PET-OMat-S (machine-learned potential) run on indium monoselenide (InSe) (No. 58) (remark: doubtful: it relaxed to a cell whose proportions differ from the given one's by over 8%) finished: volume = 29.0 Å³/atom
r2SCAN run on Ge7C (No. 8), (010) surface, 9.5 Å thick film finished: ionization potential = 4.63 eV
PBE0@PBE run on ordered Ga0.25Al0.75N (No. 31), (100) surface, 7.8 Å thick film finished: electron affinity = 2.53 eV
r2SCAN+rVV10 run on ordered Mg0.5Zn0.5O (No. 26), (010) surface, 5.6 Å thick film finished: theoretical band gap = 2.42 eV [lab value: Mg0.5Zn0.5O (alloy): band gap = 4.5 eV (film, metastable solid solution)]
r2SCAN+D4 run on 4H-CdI2 (P63mc), Te substituting for I (site 1 of 2), 1 in 16 (remark: doubtful) finished: net spin moment of the cell = 1 μB
PBEsol run on LaCu2Ge2 (No. 139), (100) surface, 6.3 Å thick film finished: surface energy = 1.50 J/m2
MACE-MPA-0 (machine-learned potential) run on ordered InP0.8As0.2 (No. 44), (100) surface, 6.4 Å thick film finished: surface energy = 0.55 J/m2
PBE run on Si8CGe7 (No. 38) finished: density of states within about 0.4 eV of the Fermi level = 0.063 states/eV per atom
SevenNet-l3i5 (machine-learned potential) run on K2NaCl3 (No. 164), substitutional O on the Cl site (O_Cl) (next to 6 K), 1 in every 12 substituted finished: substitution energy = 2.88 eV
optB88-vdW run on HfSTe (P-6m2), neutral Te vacancy, 24-atom cell finished: density of states within about 0.4 eV of the Fermi level = 0.504 states/eV per atom
PBEsol run on LaSn2 (No. 65), (100) surface, 4.5 Å thick film finished: work function = 3.33 eV
PW91 run on Li3Al2GaO6 (P31m), (10-10) surface, 4.6 Å film finished: electron affinity = 3.87 eV
PBE run on MgCdAl3InS8 (No. 160) finished: formation energy = -0.96 eV/atom
PBEsol run on Na2Li2Ta3NbO12 (No. 146) finished: hole mass (harmonic mean over directions) = 2.563 m_e, energy of mixing from NaLiTa2O6 and NaLiNb2O6 in the R3 structure = 1.089 meV/atom
LDA run on hafnium germanate (HfGeO4) (No. 88), substitutional Al on the Ge site (Al_Ge), 1 in every 4 substituted finished: net spin moment of the cell = 0.996 μB, largest spin moment on one atom = 0.120 μB
PBEsol run on NbWSSe3 (P3m1) (remark: doubtful) finished: density of states within about 0.4 eV of the Fermi level = 0.409 states/eV per atom
PBE run on Ga2TeSe, sheet finished: electron affinity = 3.87 eV
r2SCAN run on lanthanum (La), (0001)-oriented film, ~9 Å thick finished: work function = 3.17 eV
HSE06@PBE run on 1T-platinum disulfide, nanosheet, number of layers: 2 finished: ionization potential = 6.18 eV
PBE run on RuNi (No. 166), (10-10) surface, 3.8 Å thick film finished: work function = 4.70 eV
rSCAN run on Sc2GaAlO6 (No. 146), substitutional Ce on the Sc site (Ce_Sc) (site 2 of 2), 1 in every 8 substituted finished: net spin moment of the cell = 1 μB, largest spin moment on one atom = 0.937 μB
rVV10 run on MgGe2Br6 (No. 164), substitutional Ga on the Ge site (Ga_Ge), 1 in every 8 substituted (remark: doubtful: the moment doesn't fit the electron count, so bands are partly filled on this k-mesh) finished: net spin moment of the cell = 0.559 μB, largest spin moment on one atom = 0.168 μB
EAM (force field) run on magnesium (Mg) (No. 166), (11-20) surface, 9.6 Å thick film finished: surface energy = 0.45 J/m2 [lab value: Mg (P63/mmc): mean surface energy = 0.79 J/m²]
vdW-DF2 run on rock-salt aluminum nitride finished: bulk modulus = 210 GPa [lab value: bulk modulus = 304 GPa (shock compression equation of state)]